HSE predicts that GaAlAsSb (space group Pmm2) (at 1.5 GPa) has a calculated band gap of 0.88 eV.
RPA@PBEsol gives VRh (space group Pm-3m) (remark: doubtful: it includes the strain energy of another functional's geometry) a formation energy from the elements of -0.25 eV/atom.
GGA-PBEsol gives pyrite-type MgSe2 a bulk elastic modulus of 55 GPa.
GGA-PBEsol predicts that tetragonal CdAl2Te4 (space group P-42m, #111) (remark: without LO-TO splitting) has an ω_max(Γ) of 345 1/cm.
GGA-PBEsol predicts that rhombohedral Sr2AsBr (space group R-3m, #166) (remark: doubtful) has a conduction-band effective mass of 0.41 m0.
r²SCAN predicts that tetragonal CaAgF4 (space group I4/mcm, #140) has a unit-cell edge length a of 5.504 Å, a length of lattice vector c of 10.87 Å, a calculated density of 4.519 g/cc and a mean distance to the closest neighbouring atom of 2.144 Å. Measurements on it find a = 5.49 Å (powder, Guinier X-ray photographs).
r2SCAN-L gives tetragonal InGaAsP (space group P-4m2, #115) (uniaxial [001] strain of +1.5%, laterally clamped) a calculated E_g (direct) of 0.492 eV.
HSE06+D3 gives Li2HfCl6 (space group R-3) (-2% uniaxial strain along [11-20]) a calculated band gap of 5.55 eV.
HSE gives orthorhombic Lu4Pd3PtP4 (space group Fmm2, #42) a calculated band gap of 0.00 eV.
GGA-PBEsol predicts that orthorhombic FeSe2 (biaxially strained by +1% in the (010) plane) (remark: without LO-TO splitting) has an ω_max(Γ) of 316 1/cm.
GGA-PBEsol gives Sc3Pd2Mg3Si (space group P-62m) a min. optical phonon freq. at Γ (imag. as negative) of 87.43 1/cm, a phonon resistivity ρ_ph perpendicular to c at T = 300 K of 69.55 micro-ohm cm, a 300 K lattice-scattering resistivity along c of 25.50 micro-ohm cm, an e-ph coupling constant of 0.493 and an electron mean free path (EMFP) at 300 K of 3.896 nm.
LDA predicts that tetragonal Ba2SbH (space group P4/nmm, #129) has a directionally averaged hole effective mass (harmonic mean) of 0.236 m0.
SevenNet-0 (machine-learned potential) predicts that rhombohedral Sr2CuGe (space group R3m, #160) (remark: without LO-TO splitting) has an ω_max(Γ) of 154 1/cm.
HISS gives tetragonal Hf2WN3 (space group I4/mmm, #139) a density of electronic states g(E) within roughly 0.2 eV on either side of the Fermi level of 0.246 states/eV per atom.
AM05 gives orthorhombic Mg2CdZnSe3S (space group Amm2, #38) a conduction-band effective mass of 0.16 m0.
HSE gives monoclinic Si3GeC6 (space group Cm, #8) a calculated density of 3.798 g/cc, a mean distance to the closest neighbouring atom of 1.731 Å, a unit-cell edge length a of 15.62 Å, a lattice constant b of 3.027 Å, a length of lattice vector c of 4.410 Å and an angle between the a and c axes of the conventional cell of 106.3 deg.
HSE predicts that rhombohedral Cd3ZnSTe3 (space group R3m, #160) (biaxially strained by +3% in the (11-20) plane) (remark: without LO-TO splitting) has an ω_max(Γ) of 254 1/cm.
r2SCAN+rVV10 predicts that monoclinic TiVN2 (space group C2/m, #12) (remark: doubtful: a missing or small moment may come from starting with too little spin, or none) has a density of electronic states g(E) within roughly 0.4 eV on either side of the Fermi level of 0.558 states/eV per atom.
GGA-PBEsol predicts that rock-salt MgSe (space group Fm-3m) (-3% uniaxial strain along [111]) (remark: without LO-TO splitting) has an ω_max(Γ) of 202 1/cm.
r²SCAN gives trigonal Sr2CoZnO2Se2 (space group P3m1, #156) (uniaxial [11-20] strain of -1.5%) (remark: not the ground state) a V/N of 20.3 A^3/atom.
GGA-PBEsol predicts that orthorhombic GaAl5P3Bi3 (space group Pmm2, #25) has an arithmetic mean of the Voigt and Reuss shear moduli of 30.46 GPa, a Young's modulus E in the Hill approximation of 77.73 GPa, a Poisson's ratio ν_H in the Hill approximation of 0.276, a longitudinal acoustic velocity (polycrystalline average) of 4.418 km/s, a transverse sound velocity v_t of the polycrystalline aggregate of 2.458 km/s and a θ_D from elastic constants of 277.3 K.
GGA-PBEsol gives tetragonal Ni2ZnGe (space group P4/mmm, #123) an elastic stiffness constant C13 of 169.8 GPa, an elastic stiffness constant C33 of 184.2 GPa, an elastic stiffness constant C44 of 88.21 GPa, a Poisson's ratio ν_H in the Hill approximation of 0.391, a longitudinal acoustic velocity (polycrystalline average) of 5.064 km/s and a transverse sound velocity v_t of the polycrystalline aggregate of 2.143 km/s.
LDA gives trigonal InGa2Al3Sb6 (space group P3m1, #156) (biaxially strained by +2% in the (11-20) plane) a V/N of 29.9 A^3/atom.
GGA-PBEsol predicts that tetragonal MnPt8 (space group I4/mmm, #139) (shear strain of +6.75% between the [100] and [001] directions) has a min. optical phonon freq. at Γ (imag. as negative) of 92.31 1/cm.